zinc-blende HgSe (space group F-43m), +3% biaxial strain in the (001) plane by MACE-MPA-0 (machine-learned potential) -> atomic volume 31.4 Å3/atom; vs experiment: unstrained HgSe (F-43m): volume = 27.98 Å³/atom (diffraction)
ordered AlSb0.25As0.75 (space group P-43m, no. 215) by PBE -> atomic volume 25.1 Å3/atom
PtS2 (space group P-3m1, no. 164) by GFN1-xTB (tight binding) -> atomic volume 16.1 Å3/atom; vs experiment: volume = 18.26 Å³/atom (diffraction)
Al2B4N3As3 (space group Amm2, no. 38) by LDA (remark: doubtful: the gap is so narrow that the bands may be inverted) -> m_e* 0.55 m0
TiPtCuAl3 (space group Amm2, no. 38), under 6 GPa pressure by PBEsol -> theoretical energy band gap 0.00 eV
ordered Cd0.5Zn0.5S0.5Se0.5 (space group P3m1, no. 156) by PBE -> atomic volume 24.8 Å3/atom
cubic RuSe2 by PBE+D3(BJ) -> ν (Hill average) 0.231, speed of sound (longitudinal, polycrystalline) 5.910 km/s, polycrystalline transverse sound velocity 3.494 km/s, θ_D^el 444.5 K
ordered BiSbSe1.5Te1.5 (space group R3m, no. 160), uniaxial strain ε = +1% along [11-20] by PBE+D3(BJ) -> lattice parameter c 58.03 Å, ρ 7.124 g cm⁻³, average nearest-neighbor distance ⟨d_NN⟩ 2.981 Å, smallest first-neighbour distance of antimony 2.980 Å, longest Sb bond length in the first coordination shell 3.023 Å, ⟨ε_⊥⟩ -0.333 %